AuK₅O₂I₂ (space group Pbam) (P = 4 GPa) was studied in PET-OMat-S+D3(BJ) (machine-learned potential), where its cell volume per atom equals 24 Å^3/atom. When AuK5O2I2 (Pbam) at ambient pressure is measured, the volume is 27.84 Å³/atom (diffraction). Within r2SCAN, cubic GeSe is found to have a cell volume per atom of 22 Å^3/atom. As measured, GeSe (Pnma) has a volume of 22.57 Å³/atom (diffraction). Within LDA, Ni₄CoSi₁₀ (space group R-3m) is found to have a cell volume per atom of 13 Å^3/atom. Sn₂Cu₃Ag₃ (space group Pmm2) (-1% (001) biaxial strain) was studied in r2SCAN, where its cell volume per atom equals 17 Å^3/atom. Within PBE+D3(BJ), SnZrHfSe₆ (space group P3m1) (+1% (0001) biaxial strain) is found to have a cell volume per atom of 25 Å^3/atom. Within PET-OMat-S+D3(BJ) (machine-learned potential), Mg₇SeTe₆ (space group R-3m) (+1.2% (0001) biaxial strain) is found to have a cell volume per atom of 25 Å^3/atom. ordered Ge₁.₅Si₁.₅N₄ (space group R3) was studied in LDA, where its cell volume per atom equals 10 Å^3/atom. Within PET-OMat-S (machine-learned potential), TlFe₃Te₃ (space group P6₃/m) is found to have a cell volume per atom of 24 Å^3/atom. Experimentally, TlFe3Te3 (P63/m) has a volume of 22.84 Å³/atom (diffraction). zinc-blende ZnSe was studied in PBE, where its cell volume per atom equals 24 Å^3/atom. Experiment gives it a volume of 22.76 Å³/atom (diffraction). Within GFN1-xTB (tight binding), ordered AlP₀.₆As₀.₄ (space group R3m) (uniaxial strain ∥ [0001]: -1%) is found to have a cell volume per atom of 21 Å^3/atom. AlCo (space group R-3m) (uniaxial strain ∥ [11-20]: -1.5%) was studied in SevenNet-0 (machine-learned potential), where its cell volume per atom equals 13 Å^3/atom. Within PBE, Mg2Ni (space group C2/m) (at 20 GPa) is found to have a cell volume per atom of 15 Å^3/atom. In experiments on Mg2Ni (P6222) at ambient pressure, the volume is 17.17 Å³/atom (diffraction).